(-311)-oriented monoclinic Lu$_{7}$Y$_{8}$CoO$_{16}$(O$_{2}$)$_{8}$ surface (Cm) by DFT (r2SCAN) → surface energy γ 1.05 J m-2
Y4Mg3Co2 (P2/m) by r2SCAN+rVV10 → net magnetization 0.00 μB per atom
rhombohedral AlSiTe (R-3m) by DD-r2SCANH with spin-orbit coupling → excess of the smallest direct bandgap over the fundamental bandgap at the DD-r2SCANH level 0.31 eV
orthorhombic Mn$_{3}$Ni$_{5}$ (Cmmm) by DFT (r2SCAN) → net magnetization 0.74 μB per atom
(211)-oriented cubic La$_{2}$Zr$_{2}$O$_{7}$ surface (Fd-3m) by r2SCAN+rVV10 (remark: a learned potential puts a cut that couldn't be used 0.40 J/m² lower) → semilocal EA 1.20 eV, VBM depth below vacuum (semi-local functional) 5.71 eV
monoclinic CuNiV$_{4}$O$_{12}$ (C2) by r2SCAN, Reuss's bound at 300 K → B$_{R}$ (300 K, r2SCAN) 71.4 GPa
delafossite AgInO$_{2}$ by HSE06+D3 → calculated minimum vertical gap between the valence and conduction bands 2.64 eV, calculated band gap with SOC 1.69 eV, density 7.35 g/cc, energy above the convex hull of competing phases -10 meV per atom [measured: smallest direct gap 3.0 eV (3-layer polytype, powder, diffuse reflectance), band gap 1.92 eV (α, delafossite)]
(11-20)-oriented trigonal Sc$_{2}$AlH$_{2}$ surface (P-3m1) by DFT (r2SCAN) → WF 2.89 eV
triclinic Sr$_{7}$Mn$_{4}$InSb$_{4}$O$_{24}$ (P1) by hybrid DFT (HSE06) → site magnetic moment (max.) 4.05 μ_B, magnetisation μ$_{0M}$ 0.02 T, lowest energy among non-FM spin configurations, referenced to FM -6 meV per magnetic atom
orthorhombic Cu$_{6}$PbSn (Pmm2) by DFT (r2SCAN) → volume 14.7 Å³ per atom
tetragonal Cs$_{2}$NiO$_{2}$ (I4/mmm) by r2SCAN+U → shear modulus μ 10 GPa, modulus of elasticity in tension 27 GPa
rhombohedral Sc$_{4}$Bi$_{3}$Se (R-3m) by DFT (r2SCAN) → volume 25.3 Å³ per atom
Li4SiS4 (Cmcm) by r2SCAN+rVV10 → volume 17.9 Å³ per atom
(011)-oriented orthorhombic SrCuScTe$_{3}$ surface (Cmcm), atoms: as cut by r2SCAN+rVV10 → VBM depth below vacuum (semi-local functional) 4.35 eV, semilocal EA 3.89 eV
Mn5Ga6 (C2/m), (42-1) surface by DFT (r2SCAN) → WF 4.40 eV
rhombohedral ZrTiC$_{2}$ (R-3m) by DFT-PBEsol → density 5.98 g/cc, energy above the convex hull of competing phases 61 meV per atom, DOS at E$_{F}$ 0.15 per eV per atom
Ti4Zn2O (C2/m), (100) surface by DFT (r2SCAN) → surface energy γ 1.75 J m-2
(201)-oriented monoclinic Ga$_{2}$AlAsSe$_{3}$ surface (Cm) by DFT (r2SCAN) (remark: may be polar) → surface energy γ 0.53 J m-2
Fe5In2Si (I4/mmm) by DFT (r2SCAN) → K$_{0}$ 123 GPa
Sc7In8AlSe16 (C2/m) by HSEsol → calculated bandgap 0.22 eV
(100)-oriented tetragonal La$_{5}$SnSe$_{4}$ surface (I4/m) by r2SCAN+rVV10 → surface energy γ 0.92 J m-2
tetragonal DyPdAuSi$_{2}$ (I-4m2) by DFT (r2SCAN) → shear modulus μ 58 GPa, modulus of elasticity in tension 153 GPa
monoclinic Bi$_{3}$InS$_{6}$ (P2$_{1}$/m) by hybrid DFT (HSE06) → calculated bandgap 1.74 eV
Mn5Ga (Cmmm), (010) surface by RPBE (remark: relaxed again to a c axis 7% shorter than its try's) → H adsorption energy (RPBE) -0.85 eV, CH$_{3}$ adsorption energy (RPBE) 0.07 eV, E$_{ads}$(H) − E$_{ads}$(CH$_{3}$) (RPBE) -0.92 eV
monoclinic Cr$_{5}$Te$_{4}$Se$_{4}$ (C2/m) by DFT (r2SCAN) → site magnetic moment (max.) 3.09 μ_B, magnetisation μ$_{0M}$ 0.55 T, magnitude of the spin polarisation of the Fermi-level density of states 66 %, lowest energy among non-FM spin configurations, referenced to FM 25 meV per magnetic atom
Nb5N6 (P63/mcm) by DFT (r2SCAN) → shear modulus μ 166 GPa, modulus of elasticity in tension 419 GPa
hexagonal TmMn$_{6}$Ge$_{6}$ (P6/mmm) by DFT (r2SCAN) → volume 14.4 Å³ per atom [measured: volume 14.72 Å³/atom (diffraction)]
Er2Au (Pnma) by DFT (r2SCAN) → E$_{form}$ -0.76 eV/atom
froodite (PdBi$_{2}$) by r2SCAN+rVV10 → shear modulus μ 22 GPa, modulus of elasticity in tension 59 GPa
triclinic Ge$_{8}$Se$_{7}$S (P-1) by r2SCAN+D4 → E$_{form}$ -0.23 eV/atom
GaP by DFT (r2SCAN) → density 4.13 g/cc, energy above the convex hull of competing phases -459 meV per atom, cohesion energy 3.64 eV/atom [measured: density 4.138 g/cm³ (zinc blende), cohesive energy 3.56 eV per atom]
(001)-oriented monoclinic ZnGa(HPO$_{4}$)(PO$_{4}$)·2H$_{2}$O surface (P2$_{1}$) by r2SCAN+rVV10 → surface energy γ 0.50 J m-2